Calculated properties

hexagonal Li2S [P63/mmc, hexagonal] by PBEsol+U => G_Hill 20.78 GPa, Young's modulus E in the Hill approximation 53.66 GPa, ν_VRH 0.291, polycrystalline longitudinal sound velocity 6.158 km/s, shear sound speed (polycrystalline) 3.344 km/s
trigonal Ag3CsO2 [P-3m1, trigonal] by GGA-PBEsol => conduction-band effective mass 1.36 m_0
rhombohedral GaInNSb [R3m, rhombohedral], uniaxially strained by -1.6% along [0001] by GGA-PBEsol => lattice parameter along the a axis 3.895 angstrom, c lattice constant 19.45 angstrom, density 6.242 g/cc, average nearest-neighbor distance ⟨d_NN⟩ 2.178 angstrom, shortest Sb nearest-neighbour distance 2.556 angstrom, largest Sb–ligand distance in the first coordination shell 2.827 angstrom
tetragonal Ag3Al4Ti7 [P4mm, tetragonal] by MACE-MPA-0 (machine-learned potential) (remark: without LO-TO splitting) => highest phonon wavenumber at q = 0 (without LO–TO splitting) 317 cm^-1
triclinic MnNaO2 [P-1, triclinic] by r2SCANh => maximum local spin moment 3.700 μ_B [experimental value: ordered moment 2.92 μB (for Mn, neutron powder diffraction)]
trigonal SSe3SnTi [P3m1, trigonal] by r2SCAN+rVV10 (remark: doubtful: it includes the strain energy of another functional's geometry) => enthalpy of formation -0.89 eV/atom
cubic Lu3PbS4 [Pm-3m, cubic] by SevenNet-0 (machine-learned potential) => polycrystalline longitudinal sound velocity 3.327 km/s, shear sound speed (polycrystalline) 1.385 km/s, Θ_D (elastic) 167.7 K
zinc-blende CdTe [F-43m], +1.6% uniaxial strain along [001] by GGA-PBE => V/N 36.0 A^3/atom [experimental value: unstrained CdTe (F-43m): volume 34.01 Å³/atom (diffraction)]
alpha-cristobalite SiO2 [P41212] by HSE06@PBE => calculated E_gap 7.53 eV [experimental value: SiO2 (phase not stated): band gap 9.0 eV (300 K)]
tetragonal InO6Sr2Ta [I4/m, tetragonal] by HSE06@PBE => calculated E_gap 6.08 eV [experimental value: InO6Sr2Ta (P21/c): band gap 3.84 eV (powder, diffuse reflectance)]
tetragonal AlInS4Zn [I-4, tetragonal] by GGA-PBE => calculated min. direct gap 2.377 eV
cubic AlP by GFN1-xTB (tight binding) => bulk modulus B 70 GPa [experimental value: bulk modulus 95 GPa]